{"compound": "NaFeSe2O6", "space_group": "P-3m1", "method": "r2SCAN meta-GGA", "calculated least direct gap [eV]": 1.59}
{"compound": "MnSiN2", "space_group": "P41212", "method": "HSE06 hybrid DFT", "calculated least direct gap [eV]": 4.28}
{"compound": "AlScSe3", "space_group": "R3m", "method": "HSE06 hybrid DFT", "calculated least direct gap [eV]": 2.10, "calculated band gap with spin-orbit coupling [eV]": 1.95, "density [g/cm³]": 4.03, "energy above competing phases [meV/atom]": 44}
{"compound": "chalcopyrite AlCuS2", "method": "r2SCAN meta-GGA", "calculated least direct gap [eV]": 2.26, "experiment": "band gap = 3.55 eV (as the free exciton's energy, at 10 or 77 K, by photoluminescence, on a single crystal)"}
{"compound": "Ga2CaN2", "space_group": "P-6m2", "method": "HSE06 hybrid DFT", "calculated least direct gap [eV]": 2.18, "calculated band gap with spin-orbit coupling [eV]": 2.18}
{"compound": "CaO", "space_group": "P63/mmc", "method": "HSE06 hybrid DFT", "calculated least direct gap [eV]": 5.83, "density [g/cm³]": 3.36, "energy above competing phases [meV/atom]": 86, "experiment": "CaO (phase not stated): smallest direct gap = 6.88 eV (2 K, at X), density = 3.35 g/cm³ (cubic)"}
{"compound": "Mo2CCl2", "space_group": "P-3m1", "method": "HSE06+D3", "calculated least direct gap [eV]": 1.54, "calculated band gap with spin-orbit coupling [eV]": 1.31, "density [g/cm³]": 5.78, "energy above competing phases [meV/atom]": 189}
{"compound": "TaBiBa2O6", "space_group": "R-3", "method": "HSE06 hybrid DFT", "calculated least direct gap [eV]": 3.65, "calculated band gap with spin-orbit coupling [eV]": 2.98, "experiment": "TaBiBa2O6 (R-3): band gap = 3.2 eV (film, 40 nm, optical absorption)"}
{"compound": "Mn4CdS5", "space_group": "I4/m", "method": "HSE06 hybrid DFT", "calculated least direct gap [eV]": 2.68}
{"compound": "GaSrBaSbO6", "space_group": "F-43m", "method": "HSE06 hybrid DFT", "calculated least direct gap [eV]": 2.62, "density [g/cm³]": 6.75, "energy above competing phases [meV/atom]": 45}
{"compound": "Nb2AlO6", "space_group": "P42/mnm", "method": "HSE06 hybrid DFT", "calculated least direct gap [eV]": 1.64, "calculated band gap with spin-orbit coupling [eV]": 1.59}
{"compound": "ZnGa2SnN4", "space_group": "I-42m", "method": "HSE06 hybrid DFT", "calculated least direct gap [eV]": 1.94, "calculated band gap with spin-orbit coupling [eV]": 1.93, "density [g/cm³]": 6.37, "energy above competing phases [meV/atom]": 39}
{"compound": "Ta3CuO8", "space_group": "P-62m", "method": "r2SCANh", "calculated least direct gap [eV]": 2.13, "calculated band gap with spin-orbit coupling [eV]": 1.92, "density [g/cm³]": 9.18, "energy above competing phases [meV/atom]": 78}
{"compound": "2H-TaLiS2", "method": "HSE06 hybrid DFT", "calculated least direct gap [eV]": 2.13}
{"compound": "Cu4Lu2O5", "space_group": "P21/m", "method": "HSE06 hybrid DFT", "calculated least direct gap [eV]": 2.07, "calculated band gap with spin-orbit coupling [eV]": 2.04}
{"compound": "half-Heusler ZrFeTe", "method": "HSE06 hybrid DFT", "calculated least direct gap [eV]": 2.56}
{"compound": "OsAsS", "space_group": "Pbca", "method": "HSE06 hybrid DFT", "calculated least direct gap [eV]": 1.71, "calculated band gap with spin-orbit coupling [eV]": 1.58, "experiment": "OsAsS (P21/c): optical gap = 1.3 eV (298 K, approximate value, diffuse reflectance)"}
{"compound": "GaBe3CuO5", "space_group": "P3m1", "method": "HSE06 hybrid DFT", "calculated least direct gap [eV]": 3.67}
{"compound": "2H delafossite CrCuO2", "method": "r2SCAN+U", "calculated least direct gap [eV]": 2.61, "experiment": "CrCuO2 (R-3m): smallest direct gap = 3.24 eV (powder, 295 K, diffuse reflectance)"}
{"compound": "SnO", "space_group": "P31c", "method": "r2SCAN+rVV10", "calculated least direct gap [eV]": 2.22, "experiment": "SnO (P4/nmm): smallest direct gap = 2.27 eV"}
{"compound": "Ta2CdO6", "space_group": "Pmn21", "method": "r2SCANh", "calculated least direct gap [eV]": 4.15, "calculated band gap with spin-orbit coupling [eV]": 4.03, "density [g/cm³]": 8.31, "energy above competing phases [meV/atom]": 48}
{"compound": "TiZrPb2O6", "space_group": "I4mm", "method": "HSE06 hybrid DFT", "calculated least direct gap [eV]": 3.87}
{"compound": "VW6O12", "space_group": "P1", "method": "HSE06 hybrid DFT", "calculated least direct gap [eV]": 1.46, "calculated band gap with spin-orbit coupling [eV]": 1.35}
{"compound": "Al2MgAs2S", "space_group": "Cmc21", "method": "HSE06 hybrid DFT", "calculated least direct gap [eV]": 3.23, "density [g/cm³]": 3.14}